As measured, unstrained Cs3TaO8 (I-42m) has a = 7.394 Å (powder X-ray diffraction). We ran DFT (r2SCAN) on Cs3TaO8 (I-42m) ((110) biaxial strain, ε = +1.5%) and found that its length of lattice vector a is 7.449 Å, its cell parameter along the c axis is 8.414 Å, its crystallographic density D_x is 5.036 g/cm³, its avg. NN distance r_NN is 1.923 Å, its min. Ta–1NN distance is 2.009 Å and its d_max from Ta to its first coordination shell is 2.068 Å.

Measurements on unstrained Ge2Sb2Te5 (phase not stated) find a density of 6.15 g/cm³ (approximate). When Ge2Sb2Te5 (Cm) (-3% uniaxial strain along [001]) is calculated with DFT (r2SCAN), the length of lattice vector a is 13.37 Å, the b-axis lattice constant is 6.085 Å, the cell parameter along the c axis is 9.289 Å, the crystallographic density D_x is 6.053 g/cm³, the avg. NN distance r_NN is 2.801 Å and the min. Te–1NN distance is 2.722 Å.

When VPtTe4 (P2/m) ((001) biaxial strain, ε = -2%) is calculated with PBE+D3(BJ), the length of lattice vector a is 5.534 Å, the b-axis lattice constant is 3.758 Å, the cell parameter along the c axis is 7.003 Å, the crystallographic density D_x is 8.630 g/cm³, the avg. NN distance r_NN is 2.687 Å and the min. Te–1NN distance is 2.672 Å.

When TiSnS3Se (P3m1) ((0001) biaxial strain, ε = -1.5%) is calculated with PBE+D3(BJ), the length of lattice vector a is 3.501 Å, the cell parameter along the c axis is 11.65 Å, the crystallographic density D_x is 4.591 g/cm³, the avg. NN distance r_NN is 2.503 Å, the min. Se–1NN distance is 2.578 Å and the d_max from Se to its first coordination shell is 2.578 Å.

When ScInN2 (P4/mmm) (under 4.5 GPa) is calculated with DFT-PBE, the length of lattice vector a is 3.230 Å, the cell parameter along the c axis is 4.618 Å, the crystallographic density D_x is 6.471 g/cm³, the avg. NN distance r_NN is 2.284 Å, the min. In–1NN distance is 2.284 Å and the d_max from In to its first coordination shell is 2.309 Å.

When SnWSe4 (P2/m) (under 1 GPa) is calculated with rev-vdW-DF2, the length of lattice vector a is 5.703 Å, the b-axis lattice constant is 3.564 Å, the cell parameter along the c axis is 6.903 Å, the crystallographic density D_x is 7.333 g/cm³, the avg. NN distance r_NN is 2.576 Å and the min. W–1NN distance is 2.507 Å.

We ran DFT (r2SCAN) on HfMoN2 (P-3m1) ((11-20) biaxial strain, ε = -1.6%) and found that its length of lattice vector a is 2.933 Å, its cell parameter along the c axis is 5.660 Å, its crystallographic density D_x is 11.75 g/cm³, its avg. NN distance r_NN is 2.209 Å, its min. Hf–1NN distance is 2.219 Å and its d_max from Hf to its first coordination shell is 2.224 Å.

When LiMn2N2F2 (Cm) ((001) biaxial strain, ε = -0.5%) is calculated with DFT-PBE (remark: not the ground state), the length of lattice vector a is 9.743 Å, the b-axis lattice constant is 6.152 Å, the cell parameter along the c axis is 6.619 Å, the crystallographic density D_x is 3.754 g/cm³, the avg. NN distance r_NN is 1.880 Å and the min. N–1NN distance is 1.780 Å.

Experiment gives MnBi2Te4 (R-3m) a = 4.314, c = 40.741 Å. We ran rev-vdW-DF2 on MnBi2Te4 (R-3m) and found that its length of lattice vector a is 4.318 Å, its cell parameter along the c axis is 41.03 Å, its crystallographic density D_x is 7.394 g/cm³, its avg. NN distance r_NN is 2.996 Å, its min. Bi–1NN distance is 3.058 Å and its d_max from Bi to its first coordination shell is 3.297 Å.

We ran DFT-PBE on Zn2SSe (P3m1) ((0001) biaxial strain, ε = -1.5%) and found that its length of lattice vector a is 3.889 Å, its cell parameter along the c axis is 6.540 Å, its crystallographic density D_x is 4.687 g/cm³, its avg. NN distance r_NN is 2.378 Å, its min. Zn–1NN distance is 2.354 Å and its d_max from Zn to its first coordination shell is 2.483 Å.

We ran DFT-PBE on Si3Ge2C3 (Cmm2) ((001) biaxial strain, ε = -0.75%) and found that its length of lattice vector a is 6.643 Å, its b-axis lattice constant is 6.752 Å, its cell parameter along the c axis is 4.794 Å, its crystallographic density D_x is 4.101 g/cm³, its avg. NN distance r_NN is 2.014 Å and its min. C–1NN distance is 1.954 Å.

Experiment gives unstrained PbTiO3 (tetragonal, P4mm) a = 3.904, c = 4.151 Å and a density of 7.95 g/cm³ (single crystal, 293 K). When tetragonal PbTiO3 (P4mm) (-1.6% uniaxial strain along [110]) is calculated with DFT-PBEsol, the length of lattice vector a is 3.832 Å, the cell parameter along the c axis is 4.357 Å, the crystallographic density D_x is 7.865 g/cm³, the avg. NN distance r_NN is 1.987 Å, the min. Ti–1NN distance is 1.763 Å and the d_max from Ti to its first coordination shell is 1.960 Å.

We ran DFT (r2SCAN) on Y2Ti2O5Se2 (I4/mmm) (at 4 GPa) and found that its length of lattice vector a is 3.784 Å, its cell parameter along the c axis is 23.39 Å, its crystallographic density D_x is 5.071 g/cm³, its avg. NN distance r_NN is 2.157 Å and its average Se-site bond length (14 nearest neighbors) is 3.143 Å.

When Ba3AsPO8 (R3m) (uniaxially strained by +1.5% along [0001]) is calculated with DFT (r2SCAN), the length of lattice vector a is 5.678 Å, the cell parameter along the c axis is 21.49 Å, the crystallographic density D_x is 5.363 g/cm³, the avg. NN distance r_NN is 1.870 Å, the min. O–1NN distance is 1.541 Å and the d_max from O to its first coordination shell is 1.703 Å.

When Cd2Hg2Cl3I5 (Pmm2) ((001) biaxial strain, ε = +1%) is calculated with PBE+D3(BJ), the length of lattice vector a is 4.353 Å, the b-axis lattice constant is 4.431 Å, the cell parameter along the c axis is 21.97 Å, the crystallographic density D_x is 5.357 g/cm³, the avg. NN distance r_NN is 2.705 Å and the min. Cd–1NN distance is 2.523 Å.

We ran DFT-PBEsol on Zn2Sn2P3As (C2) and found that its length of lattice vector a is 12.72 Å, its b-axis lattice constant is 5.667 Å, its cell parameter along the c axis is 5.681 Å, its crystallographic density D_x is 4.856 g/cm³, its avg. NN distance r_NN is 2.410 Å and its angle between the a and c axes of the conventional cell is 116.5 degrees.